Computed values

Calculations on double perovskite Ca2FeReO6 with r2SCAN yield a net magnetization of 0.3 μ_B/atom. In experiments on it, the saturation moment per atom is 0.312 μB (polycrystal, 4 K, extraction magnetometry at 30 T). With r2SCAN, we obtain for MnSc2Se4 (Fd-3m) a net magnetization of 0.0 μ_B/atom. Measurements on it find a saturation moment per atom of 0.6786 μB (single crystal, in a saturating field, 0.5 K, pulsed-field magnetization to 23 T). Calculations on Ca5Ir3O12 (P-62m) with r2SCAN yield a net magnetization of 0.1 μ_B/atom. With r²SCAN+U+rVV10, we obtain for MnSnBr4 (C2/m) a net magnetization of 0.0 μ_B/atom. With r2SCAN, we obtain for CuMn(PO4)2 (P21/m) a net magnetization of 0.0 μ_B/atom. With r²SCAN+rVV10, we obtain for GdBr2F (P63/mmc) a net magnetization of 1.8 μ_B/atom. With r2SCAN, we obtain for Ga2V3O8 (Cmce) a net magnetization of 0.0 μ_B/atom. With r2SCAN, we obtain for In2Cr3O8 (C2/m) a net magnetization of 0.0 μ_B/atom. Calculations on SrIrO4 (C2/c) with r2SCAN yield a net magnetization of 0.0 μ_B/atom. With r2SCAN, we obtain for Cu4NiGe2S7 (C2) a net magnetization of 0.0 μ_B/atom. Calculations on LuV2O6 (P-1) with r²SCAN+U yield a net magnetization of 0.0 μ_B/atom. With r2SCAN, we obtain for La3Sn (Pm-3m) a net magnetization of 0.2 μ_B/atom. With r²SCAN+U, we obtain for paraelectric hexagonal YMnO3 a net magnetization of 0.0 μ_B/atom. Experimentally, YMnO3 (hexagonal, P63cm) has a saturation moment per atom of 0.04 μB (in a saturating field, average per Mn over oxygen-deficient strained film on Al2O3 with coexisting ferromagnetic and antiferromagnetic regions, SQUID magnetometry). With r2SCAN, we obtain for Ce2Pd2Pb (P4/mbm) a net magnetization of 0.0 μ_B/atom. Calculations on CuMg5O6 (C2/m) with r2SCAN yield a net magnetization of 0.0 μ_B/atom. Calculations on SrVI4 (C2/m) with r²SCAN+U+rVV10 yield a net magnetization of 0.5 μ_B/atom. With r2SCAN, we obtain for La5Si3O13 (P63/m) a net magnetization of 0.0 μ_B/atom. Calculations on ZnV2O4 (I41/a) with r²SCAN+U yield a net magnetization of 0.0 μ_B/atom. With r²SCAN+U, we obtain for AlMoO3 (P21/m) a net magnetization of 0.0 μ_B/atom. With r2SCAN, we obtain for U3Si2C2 (I4/mmm) a net magnetization of 0.2 μ_B/atom. With r²SCAN+rVV10, we obtain for PbGd2Br2 (P-3m1) a net magnetization of 0.0 μ_B/atom. With r2SCAN, we obtain for Gd2RuO6 (C2/c) a net magnetization of 0.0 μ_B/atom. Calculations on Sr2CuF6 (Cmce) with r2SCAN yield a net magnetization of 0.1 μ_B/atom. With r²SCAN+rVV10, we obtain for ScUS4 (C2/m) a net magnetization of 0.0 μ_B/atom. With r2SCAN, we obtain for Ca2CoReO6 (P21/c) a net magnetization of 0.0 μ_B/atom. Calculations on RbReH2Cl8 (P-1) with r²SCAN+rVV10 yield a net magnetization of 0.2 μ_B/atom. With r²SCAN+rVV10, we obtain for Sb2F13 (P-1) a net magnetization of 0.1 μ_B/atom. Calculations on GdAl2Si2 (P-3m1) with r2SCAN yield a net magnetization of 1.4 μ_B/atom. Calculations on Mn4Sb3As (P-6m2) with r2SCAN yield a net magnetization of 1.9 μ_B/atom. Calculations on Gd2Ge2O7 (C2/m) with r2SCAN yield a net magnetization of 0.0 μ_B/atom. With r²SCAN+rVV10, we obtain for SrFeC (P4/nmm) a net magnetization of 0.0 μ_B/atom. Calculations on ScFe4P2 (P42/mnm) with r2SCAN yield a net magnetization of 1.4 μ_B/atom.